CaGaI₃ in No. 12 | DFT (r2SCAN) | a-axis length: 7.924 Å | b-axis length: 13.79 Å | c lattice constant: 8.014 Å
MoNi₆Pt in No. 69 | DFT (r2SCAN) | a-axis length: 5.212 Å | b-axis length: 7.052 Å | c lattice constant: 10.16 Å | density ρ: 11.44 g cm⁻³ | mean nearest-neighbor separation: 2.475 Å | avg. distance from Mo to its 12 NNs: 2.559 Å
Ti₂C (dititanium carbide) in No. 141, gold-for-titanium substitution, 1 out of 16 | DFT (PBEsol) | a-axis length: 6.039 Å | c lattice constant: 8.526 Å | average bond length at the dopant site (3 nearest neighbors): 2.367 Å | ΔV/V (per-atom volumes): -0.460 %
CsLaTe2 in R3m | DFT (r2SCAN) | a-axis length: 4.747 Å | c lattice constant: 27.11 Å
RbF2 in I4/mmm, Cl substituting for F, 1 in 16 | DFT (r2SCAN) | a-axis length: 3.918 Å | c lattice constant: 7.689 Å | mean separation between the doped site and its nearest neighbour (NN): 1.659 Å | ΔV/V (per-atom volumes): 5.215 %
Cr3GaC2 in P63/mmc, Sb substituting for Cr (6-fold site), 1 in 24 | DFT (PBEsol) (remark: doubtful) | a-axis length: 2.878 Å | c lattice constant: 17.13 Å | average bond length at the dopant site (6 nearest neighbors): 2.150 Å | ΔV/V (per-atom volumes): 2.094 %
Mo₃Nb₂ in No. 123 | DFT (r2SCAN) | a-axis length: 3.204 Å | c lattice constant: 16.06 Å | density ρ: 9.541 g cm⁻³ | mean nearest-neighbor separation: 2.768 Å | minimum nearest-neighbour distance: 2.744 Å
Mo₂Se₃Te, arsenic-for-selenium substitution (site 2 of 3) in a sheet, 1 out of 18 | DFT (r2SCAN) | a-axis length: 3.377 Å | b-axis length: 5.834 Å | distance between the outermost atomic planes: 3.544 Å | average bond length at the dopant site (3 nearest neighbors): 2.560 Å | relative change in area per atom: -0.160 %
A15 AuTa₃, scandium-for-tantalum substitution, 1 out of 24 | DFT (r2SCAN) | a-axis length: 5.216 Å | average bond length at the dopant site (14 nearest neighbors): 3.050 Å | ΔV/V (per-atom volumes): 0.372 %
Cr3Si-type Nb₃Si | DFT (r2SCAN) | a-axis length: 5.098 Å; vs measured: a = 5.091 Å (X-ray diffraction)
Cd3ZnSSe3 in Amm2 | DFT (r2SCAN) | a-axis length: 4.195 Å | b-axis length: 8.424 Å | c lattice constant: 11.94 Å
La2Au4ZnGa3 in P-4m2 | DFT (r2SCAN) | a-axis length: 4.482 Å | c lattice constant: 10.35 Å
HgMg₃S₆Zn₂ in No. 8, indium-for-magnesium substitution (site 2 of 3), 1 out of 9 | DFT (r2SCAN) | a-axis length: 14.86 Å | b-axis length: 3.980 Å | c lattice constant: 9.458 Å | average bond length at the dopant site (4 nearest neighbors): 2.604 Å | ΔV/V (per-atom volumes): 1.695 %
AtNTh in No. 129, germanium-for-nitrogen substitution, 1 out of 8 | r2SCAN+D3(BJ) | a-axis length: 4.215 Å | c lattice constant: 9.620 Å | average bond length at the dopant site (4 nearest neighbors): 2.640 Å | ΔV/V (per-atom volumes): 3.395 %
AgCuHgS₄Sn in No. 82, zinc-for-copper substitution, 1 out of 8 | DFT (r2SCAN) | a-axis length: 5.768 Å | c lattice constant: 11.11 Å | average bond length at the dopant site (4 nearest neighbors): 2.346 Å | ΔV/V (per-atom volumes): 0.738 %
A15 SnTa₃, ruthenium-for-tin substitution, 1 out of 8 | DFT (r2SCAN) | a-axis length: 5.274 Å | average bond length at the dopant site (12 nearest neighbors): 2.895 Å | ΔV/V (per-atom volumes): -1.082 %